Computed values

optB86b-vdW gives K2SeBr6 (space group P-3) a net moment of 0.00 μB per atom. r2SCAN meta-GGA gives Be4MoTa (space group P-3m1) a volume of 10.9 Å³ per atom. r2SCAN meta-GGA gives Mg3Sn2P4Te (space group P1) a calculated band gap of 1.68 eV. r²SCAN+U gives CoNa2F6 (space group P21/c) (remark: the magnetic order is undecided) a largest atomic moment of 0.90 μB, a magnetisation of 0.10 T and a lead of parallel spins over the best other order of 0.0 meV per magnetic atom. r2SCAN meta-GGA gives Ni2O7Cl (space group P-3) an energy of formation of -0.47 eV per atom. DFT (PBE) gives CsInSn2S6 (space group C2/m) a calculated least direct gap of 1.76 eV. HSE06 hybrid DFT predicts that Ga2Be3B2S9 (space group P1) has a calculated least direct gap of 3.81 eV. r2SCAN meta-GGA gives SrMg4S5 (space group R-3m) a density of 2.95 g/cm³, an energy above competing phases of 58 meV/atom and a cohesive energy of 4.12 eV/atom. optB86b-vdW gives Tb2O2ICl (space group P4mm) a density of 6.92 g/cm³ and an energy above competing phases of 25 meV/atom. r2SCAN meta-GGA gives CoMnB2 (space group Pmc21) a largest atomic moment of 2.19 μB, a magnetisation of 0.84 T, a size of the spin polarisation at Fermi level of 49 % and a lead of parallel spins over the best other order of 48 meV per magnetic atom. As measured, Co0.5Mn0.5B (alloy, Pnma) has a saturation moment per atom of 0.4245 μB (VSM). G0W0@r²SCAN, before the exciton gives Na3Nb3O12B2 (space group Cc) a calculated band gap by G0W0, before the exciton of 5.14 eV. HSE06 hybrid DFT predicts that TlCl2 (space group I41/a) has a calculated band gap of 2.97 eV. r²SCAN+U predicts that VNiO4 (space group C2/c) (remark: the magnetic order is undecided) has a largest atomic moment of 1.07 μB, a magnetisation of 0.17 T and a lead of parallel spins over the best other order of 1 meV per magnetic atom. DFT (PBE) predicts that FeMn2K2S4 (space group Ccc2) has a net moment of 0.44 μB per atom. r2SCAN meta-GGA predicts that IrTi2B2 (space group P4/mbm) has a shear modulus of 195 GPa and a Young's modulus of 468 GPa. r²SCAN+rVV10 predicts that SbAs2Te3I3 (space group C2/m) has a volume of 33.2 Å³ per atom.